Computed values

Formula, Symmetry, Functional, Result, measured
YGa, Cmcm, B3LYP, formation energy -0.75 eV/atom, "formation enthalpy -140 kJ/mol, or -0.74 eV/atom (powder, high-temperature direct synthesis calorimetry)"
sapphire (Al₂O₃), -, RPBE, elastic constant C33 436 GPa; elastic constant C44 122 GPa; elastic constant C66 143 GPa, "C33 498 GPa (corundum, single crystal, 293 K, ultrasonic), C44 147.2 GPa (sapphire, single crystal), C66 167 GPa (trigonal, single crystal)"
CuTm₂BaO₅, "Pnma, No. 62", B3LYP, electronic permittivity 4.19, -
monoclinic HfO₂, "P2₁/c, No. 14", revPBE+D3, formation energy -3.43 eV/atom, "formation enthalpy -1144.7 kJ/mol (monoclinic, 298 K)"
B2 AlRu, -, vdW-DF3-opt2, formation energy -0.63 eV/atom, "formation enthalpy -124.1 kJ/mol (powder, direct synthesis calorimetry)"
B1 CaO, -, GGA-PBEsol, lattice constant a 4.768 Å, "a = 4.8 Å (sodium chloride structure, 298 K)"
monoclinic CuF₂, -, HSEsol, volume 11.3 Å³/atom, volume 11.45 Å³/atom (diffraction)
wurtzite BeO, P63mc, HSE06+D3, bulk modulus 237 GPa, bulk modulus 224 GPa (wurtzite)
SbSeI, "Pnma, No. 62", OFR2, lattice constant a 8.742 Å; lattice constant b 4.108 Å; lattice constant c 10.549 Å, "a = 8.698, b = 4.127, c = 10.412 Å (diffraction, on the paper's own axes)"
gamma AlTi, -, GGA-PBE, spin moment of Ti 0.00 μB, -
thiospinel Cr₂ZnS₄, -, BLYP, lattice constant a 10.204 Å, a = 9.974 Å (kalininite)
wurtzite GaN, -, "PET-OMat (a learned potential that was trained on PBE), at its own relaxed structure and not DFT's", formation energy -0.46 eV/atom, "formation enthalpy -160 kJ/mol, or -0.85 eV/atom"